{"compound": "AlGa5In2P8", "space_group": "P3m1", "method": "DFT-HSE06", "theoretical direct band gap [eV]": 1.565, "directionally averaged hole effective mass (harmonic mean) [m_0]": 0.366}
{"compound": "stannic sulfide", "space_group": "Fd-3m", "method": "B1WC", "theoretical direct band gap [eV]": 2.209, "observed": "SnS2 (CdI2 type, P-3m1): smallest direct gap = 2.88 eV (single crystal, forbidden direct transitions, optical absorption)"}
{"compound": "AuCs2Br", "space_group": "Cmcm", "method": "DFT-HSE06", "theoretical direct band gap [eV]": 1.215}
{"compound": "BeZn3Te4", "space_group": "P-43m", "system": "+1.5% biaxial strain in the (111) plane", "method": "DFT-HSE06", "theoretical direct band gap [eV]": 2.502}
{"compound": "LiScPtSn", "space_group": "F-43m", "method": "HSEsol", "theoretical direct band gap [eV]": 1.757}
{"compound": "PbHf3O8", "space_group": "Immm", "system": "(001)-plane biaxial strain: -3%, cell clamped out of plane", "method": "optB86b-vdW", "theoretical direct band gap [eV]": 1.996}
{"compound": "PbZr2HfO8", "space_group": "I-42m", "system": "at p = 10 GPa", "method": "DFT-HSE06", "theoretical direct band gap [eV]": 3.821}
{"compound": "Mo2InKO8", "space_group": "P-3m1", "method": "DD-RSH-CAM", "theoretical direct band gap [eV]": 8.205}
{"compound": "CdHg2S3", "space_group": "Imm2", "method": "DFT-HSE06", "theoretical direct band gap [eV]": 0.920}
{"compound": "BiZn3Ca3P2H3", "space_group": "R3", "method": "DFT-HSE06", "theoretical direct band gap [eV]": 2.498}
{"compound": "cesium hexabromoselenate(IV)", "space_group": "Fm-3m", "method": "mBEEF", "theoretical direct band gap [eV]": 2.571}
{"compound": "CuCsC2", "space_group": "P4/mmm", "method": "QSGW", "theoretical direct band gap [eV]": 4.668}
{"compound": "Ca2SrBaAs2O", "space_group": "I4mm", "system": "at the lattice parameters of BaSrCa2Sb2O", "method": "RS-DDH", "theoretical direct band gap [eV]": 1.801}
{"compound": "Al4PAs2Sb", "space_group": "R3m", "method": "HLE16", "theoretical direct band gap [eV]": 1.120}
{"compound": "Zn3MgS2Se2", "space_group": "Cmm2", "method": "DFT-r2SCAN", "theoretical direct band gap [eV]": 2.384}
{"compound": "tetragonal scheelite bismuth vanadium tetraoxide", "method": "RS-DDH", "theoretical direct band gap [eV]": 3.443}
{"compound": "CsCdTlCl6", "space_group": "P312", "method": "r²SCAN50+SOC", "theoretical direct band gap [eV]": 6.524}
{"compound": "half-Heusler titanium cobalt antimonide", "space_group": "F-43m", "system": "+0.8% equibiaxial strain in (001)", "method": "PBE0", "theoretical direct band gap [eV]": 3.232}
{"compound": "Al2In2P3Sb", "space_group": "R3m", "method": "r²SCANh", "theoretical direct band gap [eV]": 1.361}
{"compound": "MgCdSTe", "space_group": "Pmm2", "system": "-1.5% equibiaxial strain in (100)", "method": "revPBE0", "theoretical direct band gap [eV]": 2.556}
{"compound": "CuAlSTe", "space_group": "Cc", "system": "+2% biaxial strain in the (001) plane", "method": "DFT (LDA)", "theoretical direct band gap [eV]": 1.038}
{"compound": "TiCsO6Cl", "space_group": "P312", "system": "+2.4% equibiaxial strain in (0001)", "method": "DFT-HSE06", "theoretical direct band gap [eV]": 2.770}
{"compound": "CaK2H3F", "space_group": "Immm", "system": "-0.5% equibiaxial strain in (001)", "method": "DFT-r2SCAN", "theoretical direct band gap [eV]": 3.846}
{"compound": "Be4Se3O", "space_group": "P-43m", "method": "r²SCAN0+SOC", "theoretical direct band gap [eV]": 3.463}
{"compound": "TiSi3C4", "space_group": "P-4m2", "method": "DFT-HSE06", "theoretical direct band gap [eV]": 2.246}
{"compound": "wurtzite MgSe", "space_group": "P63mc", "system": "+0.75% uniaxial strain along [11-20]", "method": "DFT-HSE06", "theoretical direct band gap [eV]": 3.641, "observed": "unstrained MgSe (zinc blende, F-43m): band gap = 4.05 eV (300 K)"}
{"compound": "Zn2Pb2S3Te", "space_group": "R3m", "system": "at the lattice parameters of Cd2Zn2S3Te", "method": "SOGGA", "theoretical direct band gap [eV]": 0.766}
{"compound": "Bi2H2ClI3", "space_group": "P3m1", "method": "DFT (LDA)", "theoretical direct band gap [eV]": 0.836}
{"compound": "GeSi2", "space_group": "P3m1", "system": "+2.4% uniaxial strain along [0001]", "method": "MS1", "theoretical direct band gap [eV]": 2.006}
{"compound": "M'-yttrium orthotantalate", "space_group": "P2/c", "system": "(010)-plane biaxial strain: -1.5%, cell clamped out of plane", "method": "DD-PBE0", "theoretical direct band gap [eV]": 6.680, "observed": "unstrained YTaO4 (C2/c): optical gap = 5.0 eV (single crystal, absorption edge from Tauc plots of polarized transmittance)"}
{"compound": "strontium carbonate", "space_group": "R32", "method": "DFT-HSE06", "theoretical direct band gap [eV]": 6.549}
{"compound": "SnZr3O8", "space_group": "P-43m", "method": "mBJ", "theoretical direct band gap [eV]": 5.274}